Formula, Space group, System, Method, Remark, Result, measured
Ti4Si2CN, P-3m1, -, DFT-LDA, -, density of states within about 0.4 eV of the Fermi level 0.420 states/eV per atom, -
Fe₃Pt₅, P2/m, "point defect Al(Fe) (next to 2 Fe and 10 Pt), site fraction 1/12", DFT (PBEsol), -, substitution energy -1.81 eV, -
Mn, Cmcm, "(001) surface, 13.1 Å film", r2SCAN meta-GGA, doubtful, computed band gap 0.00 eV, "bulk Mn (phase not stated): band gap 0 eV (a metal, no gap)"
HgZn₇SeTe₇, Pm, "point defect Va(Zn)[0] (site 7 of 7), 32-atom host supercell, chemical potentials taken from the elemental phases", r2SCAN meta-GGA, doubtful, formation energy 2.23 eV, -
Cr₅Al, P4/mmm, "(110)-oriented surface, slab thickness = 4.1 Å", r2SCAN meta-GGA, doubtful, mean distance to the nearest neighbour 2.551 Å; distance between the film's outermost nuclei 2.287 Å; shortest distance between two atoms 2.521 Å, -
WMo₂ReSe₈, Pm, -, optB86b-vdW, -, density of states within about 0.4 eV of the Fermi level 0.490 states/eV per atom, -
TaMnRh6, P4/mmm, -, BEEF-vdW, -, formation energy -0.36 eV per atom, -
KLaS₂, R-3m, "point defect Ti(La), site fraction 1/7", HISS, -, computed widest gap near the Fermi level 3.440 eV; computed gap between filled and empty levels 3.440 eV; net spin moment of the cell 1 μB; largest spin moment on one atom 0.935 μB, "KLaS2 (R-3m): band gap 3.82 eV (doped, band edge in photoluminescence excitation)"
Cd₄FeOTe₂Se₂, C2, -, PBEsol+DMFT, -, largest lasting moment of a d shell in the paramagnet 3.283 μB; largest instantaneous moment of a d shell 3.350 μB, -
Pt2Au3, R-3m, -, DFT (PBEsol), -, volume 16.1 Å³ per atom, -
Sc₆RuTe₂, P-62m, -, r2SCAN meta-GGA, -, formation energy -0.81 eV per atom, -
Ag2Cu3, P4/mmm, -, MACE-MPA-0 (machine-learned potential), -, formation energy 0.06 eV per atom, -